{"compound": "CO3Sb", "space_group": "No. 166", "method": "r2SCAN+rVV10", "enthalpy of formation [eV atom⁻¹]": -1.23}
{"compound": "AlGa2Te3", "space_group": "No. 12", "system": "-1.2% strain applied along the [010] axis", "method": "PET-OMat-S+D3(BJ) (machine-learned potential)", "cell volume per atom [A^3/atom]": 29.8}
{"compound": "PbSnSeTe", "space_group": "Amm2", "method": "HSE12s", "calculated energy gap [eV]": 0.28}
{"compound": "Cd2AgZn", "space_group": "P4mm", "system": "on the lattice of Au2AgZn", "method": "DFT (PBEsol)", "calculated energy gap [eV]": 0.00}
{"compound": "Sc2RuNi", "space_group": "P4/mmm", "method": "HSE06 hybrid DFT", "cell volume per atom [A^3/atom]": 16.0}
{"compound": "YCuMo2O8", "space_group": "P-1", "method": "SOGGA", "cell volume per atom [A^3/atom]": 12.4, "experimental value": "YCuMo2O8 (Pbca): volume 14.91 Å³/atom (diffraction)"}
{"compound": "BaO6Ta2", "space_group": "No. 123", "method": "MACE-MPA-0 (machine-learned potential)", "frequency of the lowest Γ-point optical mode (negative values denote imaginary frequencies) [cm⁻¹]": 51.04}
{"compound": "Ga7N2P3Sb2", "space_group": "No. 160", "method": "r2SCAN meta-GGA", "frequency of the lowest Γ-point optical mode (negative values denote imaginary frequencies) [cm⁻¹]": 34.03}